Computed values

compound & symmetry & case & theory & remark & result & experiment \\
\hline
Sr$_2$N & No. 166 & - & PBEsol & - & in-plane ρλ product 25.40 10⁻¹⁶ Ω m²; ρ × λ parallel to the c axis 179.0 10⁻¹⁶ Ω m² & - \\
PdAuSnSb & No. 156 & - & r2SCAN & without LO-TO splitting & highest-frequency Γ mode without LO–TO splitting 180 cm⁻¹ & - \\
B1 SrTe & - & +0.8% biaxial strain in the (001) plane & PBEsol & - & cell volume per atom 36.7 Å³/atom & - \\
Ga2AlSbAs2 & I-4m2 & - & HSE06@PBE & - & calculated minimum direct energy gap 0.982 eV & - \\
Ag$_2$In$_3$ & No. 164 & on the lattice of Pd2In3 & r2SCAN & - & ρ × λ parallel to the c axis 10.36 10⁻¹⁶ Ω m² & - \\
antifluorite Rb$_2$Te & No. 225 & - & r2SCANh & - & calculated band gap 2.84 eV & Rb2Te (phase not stated): band gap 3.3 eV \\
B2 AuLu & - & - & PBE & - & cell volume per atom 22.1 Å³/atom & volume 21.35 Å³/atom (diffraction) \\
K3OI & Pm-3m & - & r2SCAN & - & calculated minimum direct energy gap 1.651 eV & - \\
ZnO & F-43m & - & r2SCAN & - & m$_e$* 0.18 mₑ & ZnO (P63mc): electron mass 0.24 m_e (298 K) \\
B$_2$AsSb & No. 160 & at 2 GPa & PBEsol & - & unit cell dimension a 3.526 Å; c-axis length 17.32 Å; D$_{calc}$ 5.832 g cm⁻³; ⟨d$_{NN}$⟩ 2.105 Å; shortest As–neighbor distance in the first coordination shell 2.044 Å; distance from arsenic to the furthest atom in its first coordination sphere 2.137 Å & - \\
WVC & No. 119 & - & LDA & - & mean density of states in a window of roughly ±0.2 eV centred on E$_F$ 0.651 states/eV per atom & - \\
AlB2-type ScB$_2$ & - & at 20 GPa & r2SCAN & - & calculated band gap 0.00 eV & ScB2 (P6/mmm) at ambient pressure: band gap 0 eV (a metal, no gap) \\
AlVC$_2$ & No. 166 & - & PET-OMat-S (machine-learned potential) & - & minimum optical phonon frequency ω$_{min}$ at the Γ point (imaginary modes negative) 105.2 cm⁻¹ & - \\
β-Sn & No. 141 & - & r2SCAN & - & mean density of states in a window of roughly ±0.2 eV centred on E$_F$ 0.447 states/eV per atom; average Fermi velocity 13.27 10⁵ m/s; ħω_p (directional average) 9.084 eV; Drude plasma frequency for light polarized in the basal plane 9.338 eV; c-axis Drude plasma frequency 8.553 eV; ρ$_{0λ}$ averaged over transport directions 8.635 10⁻¹⁶ Ω m² & - \\
ceria (CeO$_2$) & - & -2% biaxial strain in the (001) plane & PBEsol+D3 & - & calculated minimum direct energy gap 2.063 eV & unstrained CeO2 (cubic fluorite, Fm-3m): smallest direct gap 3.27 eV (powder, UV-vis absorption) \\
WC-type MoP & - & - & LDA & - & cell volume per atom 14.0 Å³/atom & volume 14.35 Å³/atom (diffraction) \\
ordered In$_{0.5}$Ga$_{0.5}$N & No. 160 & - & PBEsol on HSE06 bands+SOC & - & basal-plane hole mobility at 300 K 111.2 cm²/(V s); hole mobility along the c axis at 300 K 34.17 cm²/(V s); hole mobility parallel to the applied stress at 300 K 34.17 cm²/(V s); mean hole mobility transverse to the applied stress at 300 K 111.2 cm²/(V s) & - \\
AlNiBN & No. 129 & - & r2SCAN & - & minimum optical phonon frequency ω$_{min}$ at the Γ point (imaginary modes negative) -319.4 cm⁻¹ & - \\
NaTl-type LiZn & No. 227 & - & PBE & - & cell volume per atom 14.2 Å³/atom & volume 15.14 Å³/atom (diffraction) \\
BeSO$_4$ & No. 82 & +2% biaxial strain in the (001) plane & PBEsol & - & Voigt–Reuss–Hill shear modulus 31.91 GPa; VRH Young's modulus 70.36 GPa; C$_{11}$ 79.61 GPa; C$_{12}$ -23.66 GPa; C$_{13}$ 22.31 GPa & - \\
rhombohedral YOF & - & at 2.5 GPa & PBEsol & - & minimum optical phonon frequency ω$_{min}$ at the Γ point (imaginary modes negative) 139.0 cm⁻¹ & - \\
SiC & P3m1 & -0.75% biaxial strain in the (0001) plane & PBE+D3(BJ) & - & cell volume per atom 10.5 Å³/atom & unstrained SiC (R3m): volume 10.33 Å³/atom (diffraction) \\
RbO$_3$Br & No. 160 & -0.5% biaxial strain in the (0001) plane & BLYP & doubtful: it relaxed to a cell whose proportions differ from the given one's by over 8% & cell volume per atom 20.6 Å³/atom & - \\
B4 MgSe & - & at 6 GPa & PBEsol & - & unit cell dimension a 4.098 Å; c-axis length 6.494 Å; D$_{calc}$ 3.632 g cm⁻³; ⟨d$_{NN}$⟩ 2.483 Å; shortest Se–neighbor distance in the first coordination shell 2.483 Å; distance from selenium to the furthest atom in its first coordination sphere 2.494 Å & MgSe (hexagonal, P63mc) at ambient pressure: a = 4.145, c = 6.723 Å; MgSe (phase not stated) at ambient pressure: density 4.21 g/cm³ \\